1. hexagonal Sr₂Ge₃Al [P-6m2]: DFT-r2SCAN atomic volume 25.5 Å³/atom
2. cubic Pd₂AgZn [Fm-3m]: DFT-HSE06 atomic volume 15.3 Å³/atom
3. tetragonal Ba₂CaRuS₆ [I4/m]: SevenNet-l3i5 (machine-learned potential) atomic volume 24.3 Å³/atom
4. rhombohedral Ag₂Cu₃Al₃ [R32]: PET-OMAD-S (machine-learned potential) atomic volume 14.2 Å³/atom
5. ScBiO3 [Cc], +3% biaxial strain in the (001) plane: DFT-r2SCAN atomic volume 14.3 Å³/atom; vs observed: unstrained ScBiO3 (C2): volume = 13.73 Å³/atom (diffraction)
6. Cd3Ga3Bi3SeS2 [Cm]: PET-OMat-S (machine-learned potential) atomic volume 30.7 Å³/atom
7. cubic MnAu₂Ga [Fm-3m]: OFR2 atomic volume 15.9 Å³/atom
8. orthorhombic Na₄Be₄AsP₃ [Imm2]: DFT-PBEsol atomic volume 17.3 Å³/atom
9. ZrSi2C3 [P3m1]: DFT-PBEsol atomic volume 12.2 Å³/atom
10. monoclinic Au₂SnS₃ [Cc]: DFT-HSE06 atomic volume 26.6 Å³/atom
11. rhombohedral K₂TaNbO₆ [R3m]: PET-OMAD-S (machine-learned potential) atomic volume 12.7 Å³/atom
12. rhombohedral ordered Cd₀.₂₅Zn₀.₇₅S [R3m], under 6 GPa pressure: DFT-r2SCAN atomic volume 19.5 Å³/atom